Simulation summary

When β-Si3N4 (space group P6_3/m, no. 176) (-1% uniaxial strain along [1-100]) is calculated with DFT (PBE), the reciprocal of the direction-averaged inverse hole effective mass is 1.029 m0, the E_strained − E_unstrained is 1.037 meV/atom and the uniaxial stress (+ tensile, − compressive) is -3.094 GPa.

We ran WC on Zn6SnO8 (space group Fm-3m) and found that its electron effective mass m* is 0.21 m0.

We ran MACE-MPA-0 (machine-learned potential) on Zr3Hf2O10 (space group C2/m) and found that its ΔH_f is -3.5 eV per atom.

When SnGe (space group P6_3mc, no. 186) (at 1 GPa) is calculated with DFT (PBEsol), the unit-cell parameter a is 4.280 Å, the c is 7.043 Å, the volumetric mass density is 5.687 g/cm^3, the average nearest-neighbor distance is 2.625 Å, the distance from tin to the closest atom in its first coordination shell is 2.625 Å and the longest Sn bond length in the first coordination shell is 2.637 Å.

When KCoO2 (space group Cmme, no. 67) (+3% biaxial strain in the (001) plane, other dimensions held) is calculated with DFT (LDA) (remark: doubtful), the reciprocal of the direction-averaged inverse hole effective mass is 9.194 m0.

When In5Al3P7As (space group Cm, no. 8) (+3% biaxial strain in the (001) plane, other dimensions held) is calculated with PBE0@PBE, the calculated E_gap is 2.3 eV.

We ran PBE+D3(BJ) on montroydite (HgO) (space group Pnma) and found that its ΔH_f is -0.3 eV per atom. In experiments on it, the formation enthalpy is -90.8 kJ/mol, or -0.471 eV/atom (298 K).

We ran hybrid DFT (HSE06) on Li5InN2Te (space group P4/mmm) and found that its calculated E_g^dir is 1.827 eV.

We ran MACE-MPA-0 (machine-learned potential) on TaNbC2 (space group P-6m2) (remark: without LO-TO splitting) and found that its highest optical phonon frequency at Γ is 479 cm-1.

We ran DFT (LDA) on GeSiO4 (space group Cmmm, no. 65) and found that its lowest zone-center optical phonon frequency (negative if imaginary) is 182.7 cm-1 and its relative permittivity ε_r (electronic contribution, averaged over directions) is 3.809.

When Nb2AsP (space group Pc, no. 7) is calculated with DFT (PBEsol), the unit-cell parameter a is 4.781 Å, the lattice parameter b is 4.781 Å, the c is 6.203 Å, the volumetric mass density is 7.405 g/cm^3, the average nearest-neighbor distance is 2.545 Å and the cell angle beta (conventional cell) is 112.7 deg.

When TaAl2 (space group P6/mmm, no. 191) is calculated with DFT (PBE), the volumetric mass density is 7.960 g/cm^3, the average nearest-neighbor distance is 2.663 Å, the unit-cell parameter a is 4.504 Å, the c is 2.790 Å and the average Al-site bond length (3 nearest neighbors) is 2.600 Å.

We ran MACE-MPA-0 (machine-learned potential) on ScAlO3 (space group Pm-3m, no. 221) and found that its incompressibility is 216 GPa. Experiment gives ScAlO3 (GdFeO3-type perovskite, Pnma) a bulk modulus of 218 GPa (isothermal, from high-pressure compression).

We ran PET-OMat-S (machine-learned potential) on Al3AsSb2 (space group Imm2, no. 44) (+1.6% biaxial strain in the (001) plane) (remark: without LO-TO splitting) and found that its highest optical phonon frequency at Γ is 326 cm-1.

We ran hybrid DFT (HSE06) on CdHgH3F (space group Amm2, no. 38) and found that its calculated E_g^dir is 2.917 eV.

When a free-standing 2D crystal of AlOCl (on the lattice of VOCl) is calculated with hybrid DFT (HSE06), the EA is 2.3 eV.

We ran DFT (PBEsol) on NbGaP (space group P-62m) and found that its atomic volume is 15 Å³ per atom.

When C15 ZrZn2 (space group Fd-3m, no. 227) is calculated with DFT (LDA), the atomic volume is 15 Å³ per atom. In the lab, it shows a volume of 16.86 Å³/atom (diffraction).

We ran revPBE on CoWP (space group Pnma, no. 62) (+4.5% shear strain between [100] and [010]) (remark: doubtful: the average over energy may be far from the value at the Fermi level itself, and can even change the other way) and found that its near-Fermi-level density of states (DOS, window half-width ≈ 0.4 eV) is 0.646 states/eV per atom.

We ran DFT (r2SCAN) on PbMgSSe (space group Pmm2, no. 25) and found that its ΔH_f is -0.9 eV per atom.

We ran vdW-DF-cx on MoRe6Co (space group P-6m2, no. 187) and found that its calculated E_gap is 0.0 eV.

When La2FeAlO6 (space group P4/mmm, no. 123) (at 8 GPa) is calculated with DFT (PBEsol) (remark: doubtful), the total magnetic moment per atom is 0.2 μB/atom.

We ran DFT (LDA) on LuOs2Si2 (space group I4/mmm, no. 139) (on the lattice of LaOs2Si2) and found that its calculated E_gap is 0.0 eV.

When vacancy-ordered double perovskite Cs2PtCl6 (space group Fm-3m) is calculated with DFT (PBEsol), the calculated E_gap is 2.0 eV. Experiment gives Cs2PtCl6 (Fm-3m) an optical gap of 2.16 eV (powder).

When Sc2InGaO6 (space group Cm) (Cm order with 57% unlike pairs) is calculated with DFT (PBE), the volumetric mass density is 4.699 g/cm^3 and the average nearest-neighbor distance is 1.963 Å.

When Hf3Nb3CN5 (space group P3m1, no. 156) is calculated with DFT (PBE), the volumetric mass density is 10.94 g/cm^3, the average nearest-neighbor distance is 2.229 Å, the unit-cell parameter a is 3.181 Å, the c is 15.53 Å and the average Nb-site bond length (6 nearest neighbors) is 2.243 Å.

When MnFe2 (space group Fmmm, no. 69) is calculated with PET-OMat-S (machine-learned potential) (remark: without LO-TO splitting), the highest optical phonon frequency at Γ is 279 cm-1.

When ErNi3Al9 (space group R32) is calculated with DFT (PBE), the atomic volume is 16 Å³ per atom. Experimentally, it has a volume of 16.05 Å³/atom (diffraction).

When TiVI6 (space group P-31m, no. 162) (+1% uniaxial strain along [0001]) is calculated with LDA (VWN), the total magnetic moment per atom is 0.3 μB/atom.

When CoCu (space group P6_3/mmc, no. 194) is calculated with MACE-MPA-0 (machine-learned potential), the lowest zone-center optical phonon frequency (negative if imaginary) is 83.72 cm-1.

We ran PET-MAD-S 1.6 (machine-learned potential) on HfZrSi2 (space group P4/mmm, no. 123) and found that its ΔH_f is -0.7 eV per atom.

When Co3Au3Sn2 (space group Amm2, no. 38) is calculated with DFT (PBEsol), the lattice parameter b is 5.652 Å, the volumetric mass density is 12.92 g/cm^3, the average nearest-neighbor distance is 2.594 Å and the longest Sn bond length in the first coordination shell is 2.895 Å.